Computed values

YBaSe<sub>2</sub>F [P4/mmm, tetragonal], under biaxial strain of -3% in the (001) plane, other dimensions fixed / HSE06 / calculated direct band gap 2.676 eV
W2CrSe4Te2 [P3m1], -3.6% uniaxial strain along [0001] / LDA (remark: not the ground state; doubtful) / calculated direct band gap 0.661 eV
Zn<sub>2</sub>Be<sub>2</sub>STe<sub>3</sub> [Pmm2, orthorhombic] / r2SCAN / calculated direct band gap 1.981 eV
GeSH<sub>2</sub> [Cm, monoclinic] / r2SCAN / calculated direct band gap 2.961 eV
AlSnKF<sub>6</sub> [P1, triclinic] / HSE06 / calculated direct band gap 6.174 eV / directionally averaged hole effective mass (harmonic mean) 1.989 m_0
hexagonal ZnS, uniaxial ε_[11-20] = -2.4%, ε<sub>⊥</sub> = 0 / GLLB-SC / calculated direct band gap 3.722 eV [measured: unstrained ZnS (2H, P63mc): band gap = 3.91 eV (2 K, gap at Gamma)]
PbH<sub>2</sub>CdO<sub>2</sub>Cl<sub>2</sub> [P3m1, trigonal] / revM06 / calculated direct band gap 5.945 eV
Sr2SiO4 [I4/mmm] / PBEsol / calculated direct band gap 4.564 eV
In<sub>2</sub>ScLaO<sub>6</sub> [R-3, rhombohedral] / HSE06 / calculated direct band gap 4.525 eV
ZnCu<sub>2</sub>Cl<sub>4</sub> [I-42m, tetragonal] / SCAN+rVV10 / calculated direct band gap 1.666 eV
zinc blende BP / r2SCANh / calculated direct band gap 4.248 eV [measured: BP (F-43m): smallest direct gap = 4.25 eV (film, photo- and electroreflectance)]
Zn<sub>3</sub>Be<sub>3</sub>S<sub>4</sub>Te<sub>2</sub> [P3m1, trigonal] / HSE06 / calculated direct band gap 2.350 eV / directionally averaged hole effective mass (harmonic mean) 0.365 m_0
ZnBeSe<sub>2</sub> [R3m, rhombohedral], uniaxial ε_[0001] = +3%, ε<sub>⊥</sub> = 0 / HLE17 / calculated direct band gap 2.919 eV
BiKSSe [R3m, rhombohedral] / LDA / calculated direct band gap 1.500 eV
Ga<sub>4</sub>InN<sub>5</sub> [R3m, rhombohedral] / PBEsol / calculated direct band gap 0.629 eV [measured: In0.20Ga0.80N (alloy, P63mc): band gap = 2.4 eV (film, 298 K, n-type, corrected for Fermi energy using interpolated electron mass, resonant Raman scattering)]
In<sub>2</sub>CdGeAs<sub>4</sub> [I-42m, tetragonal] / HISS+SOC / calculated direct band gap 0.758 eV / directionally averaged hole effective mass (harmonic mean) 0.102 m_0